Simulation summary

SnIrHf (P-62c, hexagonal) | DFT (r2SCAN) | volume 18.9 Å³/atom
Y2HPO2 (Cmcm, orthorhombic) | r2SCAN+D4 | volume 14.7 Å³/atom
LiRu7N (Imm2) | DFT (r2SCAN) | volume 12.5 Å³/atom
Cu3Al13O26H10 (R-3m) | DFT (r2SCAN) | volume 8.2 Å³/atom
AlZrMg2B8 (P6/mmm, hexagonal) | DFT (r2SCAN) | volume 9.5 Å³/atom
Os3Sc13Te8 (P-4n2, tetragonal) | r2SCAN+rVV10 | volume 24.2 Å³/atom
La2Si2As2P3H (P21) | DFT (r2SCAN) | volume 21.3 Å³/atom
zinc-blende InSb (F-43m, cubic) | hybrid DFT (HSE06) | volume 35.1 Å³/atom; vs expt.: volume 34.12 Å³/atom (diffraction)
Nb2Ta2CaNa2O8 (Pbcm, orthorhombic) | DFT (r2SCAN) | volume 11.7 Å³/atom
CuHfSc (I4mm, tetragonal) | DFT (r2SCAN) | volume 19.0 Å³/atom
W2Nb2TiC5 (R-3m, rhombohedral) | DFT (r2SCAN) | volume 10.6 Å³/atom
NaTiOF3 (Cmc21) | r2SCANh | volume 13.2 Å³/atom
ReB2-type MnB2 | DFT (r2SCAN) | volume 7.7 Å³/atom; vs expt.: MnB2 (P6/mmm): volume 7.93 Å³/atom (diffraction)
AlCl3 (R-3c, rhombohedral) | DFT (r2SCAN) | volume 20.4 Å³/atom; vs expt.: AlCl3 (C2/m): volume 22.09 Å³/atom (diffraction)
BeHf2GeTe (P-6m2, hexagonal) | r2SCAN+rVV10 | volume 18.0 Å³/atom
VFeF4 (Cmmm, orthorhombic) | r2SCAN+U | volume 12.3 Å³/atom
Ru2Pb2O7 (Ima2, orthorhombic) | DFT (r2SCAN) | volume 13.0 Å³/atom
HfCaTeO6 (P312, trigonal) | DFT (r2SCAN) | volume 13.6 Å³/atom
Na2LiC16Te (R-3m) | DFT (r2SCAN) | volume 12.7 Å³/atom
VNbTiO6 (P21, monoclinic) | DFT (r2SCAN) | volume 10.9 Å³/atom
Ru2Ti3O11 (C2/c, monoclinic) | DFT (r2SCAN) | volume 10.5 Å³/atom
Cu2Nb4O11 (Cc) | DFT (r2SCAN) | volume 12.4 Å³/atom
TiWO5 (P-1) | r2SCAN+U | volume 11.2 Å³/atom
WNb2TiBa2O12 (P1, triclinic) | r2SCAN+rVV10 | volume 13.5 Å³/atom